Pb<sub>5</sub>Sn<sub>3</sub> in P4/mmm, no. 123
functional: AM05
remark: doubtful
near-Fermi-level density of states (DOS, window half-width ≈ 0.2 eV): 0.420 states/eV per atom

LuLiSSe in C2/m, no. 12
functional: PBEsol
ΔE<sub>f</sub>: -1.7 eV atom⁻¹

Au<sub>3</sub>AgIn<sub>3</sub>Sn<sub>2</sub> in C222<sub>1</sub>, no. 20
functional: HSE06
ΔE<sub>f</sub>: -0.2 eV atom⁻¹

Zr<sub>2</sub>TaMn<sub>3</sub> in P4/mmm, no. 123, -0.8% uniaxial strain along [001]
functional: optPBE-vdW
near-Fermi-level density of states (DOS, window half-width ≈ 0.2 eV): 1.055 states/eV per atom
maximum atom-resolved spin moment: 0.000 Bohr magnetons
energy difference ΔE with respect to the unstrained lattice: 0.798 meV atom⁻¹
σ (uniaxial, tension positive): -2.143 GPa

HfCoGe<sub>2</sub> in P4/nmm, no. 129
functional: HSE06
ΔE<sub>f</sub>: -0.4 eV atom⁻¹

Mg2Hg3S4Se in I-4m2
functional: PBEsol
electron effective mass m*: 0.08 m_e

SrCd<sub>2</sub>P<sub>2</sub> in P-3m1, no. 164
functional: PBEsol
calculated minimum vertical band gap: 0.779 eV
measured: band gap = 1.29 eV (a direct gap, at 298 K, by photoluminescence, on a powder)

GeSeS in P2/m
functional: r²SCAN
calculated band gap: 0.0 eV